tetragonal SnIn (P4/mmm), uniaxially strained by +2% along [100] / SevenNet-0 (machine-learned potential) / V/N: 27.7 Å³/atom
rhombohedral Pb3HgSe3Te (R3m) / r²SCAN+SOC / V/N: 32.4 Å³/atom
orthorhombic RhV (Cmmm) / DFT-PBEsol / V/N: 13.2 Å³/atom [measured: RhV (P4/mmm): volume = 13.58 Å³/atom (diffraction)]
monoclinic PbGe2STe2 (Cm) / MACE-MPA-0 (machine-learned potential) / V/N: 28.6 Å³/atom
monoclinic In2PSb (Cm) / DFT-HSE06 / V/N: 30.0 Å³/atom
AuZn (Pmma) / DFT-HSE06 (remark: doubtful) / V/N: 15.9 Å³/atom [measured: AuZn (Pm-3m): volume = 15.58 Å³/atom (diffraction)]
trigonal W3VCN3 (P3m1) / SevenNet-l3i5 (machine-learned potential) / V/N: 10.1 Å³/atom
tetragonal SnAg2BeTe4 (I-42m) / DFT-HSE06 / V/N: 30.3 Å³/atom
orthorhombic WBa2O5 (Pnma), uniaxially strained by +2.4% along [100] / DFT-PBEsol / V/N: 15.2 Å³/atom
rhombohedral MgSrAsI (R-3m) / HSE06+D3(BJ) / V/N: 30.2 Å³/atom
monoclinic AlAcLi2Se3S (Cm) / SCAN+rVV10 / V/N: 22.9 Å³/atom
tetragonal GaInLa2 (P4/mmm) / rev-vdW-DF2 / V/N: 28.2 Å³/atom
monoclinic Sr4GeTeI2 (P2/m) / DFT-PBEsol / V/N: 37.0 Å³/atom
orthorhombic AlFe3Ge2 (Cmmm) / DFT-HSE06 / V/N: 15.3 Å³/atom
trigonal PbMgSe2 (P-3m1) / DFT-PBEsol / V/N: 24.5 Å³/atom
PtNi (R-3m) / MACE-MPA-0 (machine-learned potential) / V/N: 13.6 Å³/atom